DFT results

formula, symmetry, system, theory, calculated band gap [eV], measured
B2 FeCo, Pm-3m, "(110) slab, 12.1 Å film", r2SCAN meta-GGA, 0.00, "bulk FeCo (phase not stated): band gap = 0 eV (metallic, no gap)"
intermetallic AuPt, P4/mmm, "(110) slab, 11.9 Å film", DFT (PBEsol), 0.00, "bulk Au0.5Pt0.5 (alloy): band gap = 0 eV (metallic, no gap)"
NbPS, Immm, -, DFT (PBE), 0.00, "band gap = 0 eV (a metal, no gap)"
Sn2SiGe3, Imm2, "(100) slab, 4.2 Å film, hydrogen-capped", DFT (PBEsol), 1.10, -
zirconium ruthenium nitride (ZrRuN2), R-3m, "(11-20) slab, 9.9 Å film", DFT (PBEsol), 0.00, -
indium aluminum sulfide (InAlS3), R3c, -, GW (G₀W₀@PBE), 2.56, -
barium tin oxide (Ba2SnO4), I4/mmm, "(001) slab, 13.4 Å film", DFT (PBE), 2.25, -
Sn4SeS3, Pm, -, HSE06@PBE, 0.99, "SnS0.75Se0.25 (alloy, orthorhombic, Pnma): smallest direct gap = 1.2 eV (film, UV-Vis transmission)"
Al2In4B2Sb3As5, Amm2, -, DFT (PBEsol), 0.00, -
L12 Ni3Cu, -, "(111) slab, 8.1 Å film", DFT (PBE), 0.00, -
cadmium zinc telluride (CdZnTe2), P3m1, "(11-20) slab, 6.6 Å film", HSE06@PBE, 2.67, -
thallium tantalum sulfide (TlTaS3), Pnma, "(010) slab, 5.3 Å film", DFT (PBE), 1.33, "bulk TlTaS3 (chain structure of edge-sharing double octahedra, Pnma): band gap = 0.78 eV (powder, optical measurement)"
SiSSe, P1, -, PBE0@PBE, 4.25, -
As2Se3, C2/m, "2D sheet, 2 layers", r2SCAN+D4, 0.91, "bulk As2Se3 (amorphous): optical gap = 1.76 eV (298 K, Tauc gap)"
GeSi2, C2/m, -, HSE06 hybrid DFT, 1.12, -
cesium lanthanum lutetium sulfide (Cs3La2LuS6), C2/m, -, HSE06 hybrid DFT, 3.21, -
Bi2O2Se, I4/mmm, "(101) slab, 11.1 Å film", HSE06@PBE, 2.12, -
TiNiAl4, Amm2, "(010) surface, 3.9 Å film", DFT (PBEsol), 0.00, -
TiPtSe2Te2, Cm, "sheet, 1 layer", r2SCAN+D3(BJ), 0.31, -
Si4Ge2CSn, P3m1, -, GFN1-xTB (tight binding), 0.00, -
aluminum arsenide (AlAs), -, "(110)-oriented film, about 14 Å thick", DFT (PBEsol), 0.76, -
Zn2Mg2TeSe3, R3m, -, DFT (PBEsol), 0.44, -
intermetallic Ti3Ag, Pm-3m, -, DFT (PBE), 0.00, -
B2PSb, P3m1, "(11-20) slab, 3.5 Å film", DFT (PBE), 0.78, -
gallium aluminum arsenide (GaAlAs2), P3m1, "(11-20) slab, 10.0 Å film", HSEsol, 1.94, -
SnMgO2, Aem2, -, rev-vdW-DF2, 1.16, -
BaNCSCl, P21/m, "(010) slab, 6.9 Å film", DFT (PBEsol), 3.78, -
indium gallium selenide (InGaSe2), P-3m1, "2D sheet, 3 layers", HSE06@PBE, 1.46, -
titanium molybdenum nitride (TiMoN2), P-3m1, -, BLYP, 0.00, -
Pb2STe, R-3m, "(11-20) slab, 4.4 Å film", DFT (PBE), 1.53, -
Sn4S5Se3, Pm, "2D sheet, 2 layers", LAK, 1.46, "bulk SnS1.25Se0.75 (alloy, P-3m1): optical gap = 1.71 eV (300 K, piezoreflectance)"
hexagonal Na3P, -, "(0001) slab, 8.8 Å film", HSE03, 0.87, -